Computed values

Task: estimate the PET-OMat-S (machine-learned potential) result for a (010) slab of WMo2AlN4 in Cm (7.7 Å film).
Answer: surface energy 1.2 J/m2

Task: estimate the DFT (PBE) result for a Pb(Bi) center in rhombohedral Bi (3.12% Pb).
Answer: lattice constant a 4.565 Å, lattice constant c 12.15 Å, mean distance from the doped site to its 3 nearest neighbours 3.144 Å and change in volume per atom 0.012 %

Q: What does PET-OMAD-S (machine-learned potential) give for TaSi2 in I4/mmm?
A: The volume is 14 Å³/atom.
Experiment gives TaSi2 (P6422) a volume of 14.47 Å³/atom (diffraction).

Task: estimate the PBEsol+D3(BJ) result for Al2SbAs in P-4m2.
Answer: theoretical band gap 0.7 eV

Q: What does DFT (PBEsol) give for B27 TiSi?
A: The density of states within about 0.2 eV of the Fermi level is 0.297 states/eV per atom.

Q: What does r2SCAN+rVV10 give for an isolated sheet of PbF4 in I4/mmm (2 layers)?
A: The theoretical band gap is 3.0 eV.

Task: estimate the DFT (PBE) result for a (110) slab of CsCl-type CoSi (9.8 Å film).
Answer: density of states within about 0.2 eV of the Fermi level 0.608 states/eV per atom, spin polarisation near the Fermi level -2.25 % and largest spin moment on one atom 0.608 μB

Q: What does r2SCAN meta-GGA give for MgZnCdO3 in Cm (remark: doubtful)?
A: The mean electronic relative permittivity is 4.262 and the long-wavelength refractive index (mean over directions) is 2.064.

Task: estimate the DFT (PBEsol) result for WIrO4 in Cmmm.
Answer: bulk modulus 293 GPa

Task: estimate the r2SCAN meta-GGA result for Au2HgSiTe4 in I-42m.
Answer: formation energy -0.1 eV/atom

Task: estimate the PBE+D3 result for an isolated sheet of Sb2Te3 in R-3m (1 layer).
Answer: ionization potential 4.9 eV

Task: estimate the DFT-LDA result for a (110) slab of rock-salt CaSe in Fm-3m (4.2 Å film) (remark: doubtful: it includes the strain energy of another functional's geometry).
Answer: surface energy 0.8 J/m2

Task: estimate the r2SCAN meta-GGA result for a (010) slab of Ga2Al3P5 in Cm (7.7 Å film).
Answer: mean distance to the nearest neighbour 2.328 Å, distance between the film's outermost nuclei 6.197 Å and shortest distance between two atoms 2.314 Å

Q: What does DFT (PBE) give for a Zr(Ti) center in HfTiCO in R3m (1 in 7)?
A: The density of states within about 0.4 eV of the Fermi level is 0.349 states/eV per atom.

Q: What does AM05 give for a neutral Cs(i) center in CsKTl2O2 in P-1 (36-atom cell, from the pure elements) (remark: doubtful: it includes the strain energy of another functional's geometry)?
A: The formation energy is 1.7 eV.

Q: What does rev-vdW-DF2 give for an isolated sheet of MoReSe4 in Cm (2 layers)?
A: The density of states within about 0.2 eV of the Fermi level is 0.426 states/eV per atom.

Task: estimate the DFT-LDA result for GaAl2Sb3 in P3m1.
Answer: theoretical band gap 0.4 eV

Task: estimate the PET-OMat-S (machine-learned potential) result for a neutral Ge interstitial in GeSi3 in Amm2 (under +0.75% of biaxial strain in the (11-20) plane, 32-atom cell, Ge-rich).
Answer: formation energy 3.3 eV

Q: What does DFT (PBE) give for the (110) surface of LaPtGe in I41md (6.1 Å film)?
A: The surface energy is 1.0 J/m2.

Q: What does r2SCAN meta-GGA give for orthorhombic GeS?
A: The electron effective mass is 0.32 m_e.

Task: estimate the r2SCAN meta-GGA result for SrPbTi2O6 in Fm-3m (remark: doubtful).
Answer: hole mass (harmonic mean over directions) 1.393 m_e

Task: estimate the PBE+D3(BJ) result for Mo2SSe3 in P21/m.
Answer: hole mass (harmonic mean over directions) 0.929 m_e

Task: estimate the PET-MAD-S 1.6+D3(BJ) (machine-learned potential) result for an isolated sheet of SnSSe in Cm (1 layer).
Answer: formation energy -0.4 eV/atom

Task: estimate the HSEsol result for an isolated sheet of W2Mo2Se7Te in Pm (1 layer) (remark: doubtful).
Answer: ionization potential 5.7 eV

Q: What does HSEsol give for a neutral V(K) center (12-fold site) in K3NbO8 in I-42m (24-atom cell)?
A: The theoretical widest gap near the Fermi level is 3.726 eV, the theoretical gap between filled and empty levels is 0.000 eV, the net spin moment of the cell is 1 μB and the largest spin moment on one atom is 0.128 μB.

Task: estimate the DFT (PBEsol) result for a Sb(Te) center (next to 1 Cd and 3 Zn) in Cd3ZnSeTe3 in R3m (1 in 12) (remark: doubtful).
Answer: net spin moment of the cell 0.331 μB and largest spin moment on one atom 0.039 μB

Q: What does DFT (PBE) give for LiSnTeSe in R3m?
A: The lattice constant a is 4.127 Å and the lattice constant c is 20.48 Å.

Task: estimate the DFT (PBEsol) result for a (10-10) slab of ZnO (5.7 Å film).
Answer: electron affinity 4.7 eV
When it is measured, the electron affinity is 4.6 eV (single crystal, (10-10) face, sputtered and annealed, extrapolated to time zero after annealing, ARUPS).

Task: estimate the DFT (PBE) result for a (100) slab of Ti2NbN3 in C2/m (19.4 Å film).
Answer: density of states within about 0.2 eV of the Fermi level 0.443 states/eV per atom

Q: What does DFT (PBE) give for a (0001) slab of VAlO3 in R-3 (4.5 Å film)?
A: The magnetic moment is 0.4 μB/atom.

Task: estimate the DFT (PBE) result for a neutral Mg(Cd) center in Ni3Sn-type Mg3Cd (24-atom cell).
Answer: mean outward shift of the defect site's first shell of neighbours 0.011 Å and largest shift of a host atom 0.016 Å

Task: estimate the DFT (PBEsol) result for Hf3VN4 in R-3m.
Answer: density of states within about 0.4 eV of the Fermi level 0.447 states/eV per atom